Computed values

revPBE predicts that a neutral Nb vacancy in Li2TaNbO6 [R3] (40-atom cell, from the pure elements) (remark: doubtful: it includes the strain energy of another functional's geometry) has a formation energy of 16.7 eV. r2SCAN meta-GGA gives the (11-20) surface of ferroelectric LiTaO₃ [R3c] (film thickness 10.4 Å) (remark: doubtful: it includes the strain energy of another functional's geometry) a γ_surf of 1.4 J/m2. DFT (PBEsol) predicts that triclinic SnPb₃Ge₄Si₄ [P1] has a density of states within about 0.4 eV of the Fermi energy of 0.270 states/eV per atom and a formation energy referenced to the Ima2 phases of SnGeSi and PbGeSi of 8.918 meV/atom. r2SCAN meta-GGA predicts that P substituting for S (site 3 of 3) in Cd4S3Se [R3m] (1 in 12) (remark: doubtful: the moment doesn't fit the electron count, so bands are partly filled on this k-mesh) has a cell spin magnetic moment of 0.779 μB and a maximum local spin moment of 0.187 μB. DFT (PBE) predicts that orthorhombic FeCo₃B₂ [Fmm2] has a cell length a of 4.221 angstrom, a b of 7.140 angstrom and a c of 7.020 angstrom. DFT (PBEsol) gives the point defect Sb_P (site 3 of 5) in monoclinic In₂GaAl₂P₅ [Cm] (site fraction 1/15) a theoretical largest spacing between adjacent energy levels near the Fermi level of 1.168 eV and a theoretical energy of the lowest unoccupied state relative to the highest occupied state of 1.168 eV. DFT (PBEsol) predicts that the (0 1 0) surface of monoclinic Ag₂CuSn [P2₁/m] (film thickness 6.8 Å) has an E_vac − EF of 4.5 eV. DFT (PBE) gives the (110) surface of rock-salt TiN [Fm-3m] (17.8 Å film) an E_vac − EF of 3.1 eV. In experiments on TiN (Fm-3m), the work function is 4.6 eV. r2SCAN meta-GGA gives triclinic Pb₂BiSb₃O₆S₆ [P1] (remark: doubtful) a conduction-band effective mass of 0.83 m₀. DFT (PBEsol) predicts that a (111) film of Ta (about 13 Å thick) has a density of states within about 0.2 eV of the Fermi energy of 1.294 states/eV per atom. GW (G0W0@PBEsol) gives rhombohedral GaAlO₃ [R32] a theoretical energy band gap of 6.3 eV. Experimentally, GaAlO3 (alloy, R-3c) has a band gap of 6.45 eV (film, XPS energy-loss onset). DFT-LDA predicts that the point defect In_Si in zinc-blende SiGe [F-43m] (with 6.25% indium) has a theoretical largest spacing between adjacent energy levels near the Fermi level of 0.369 eV and a theoretical energy of the lowest unoccupied state relative to the highest occupied state of 0.000 eV. When Si0.5Ge0.5 (alloy, amorphous) is measured, the optical gap is 1.43 eV (film, hydrogenated a-Si,Ge:H, about 50 at.% Ge, magnetron sputtered, Tauc plot).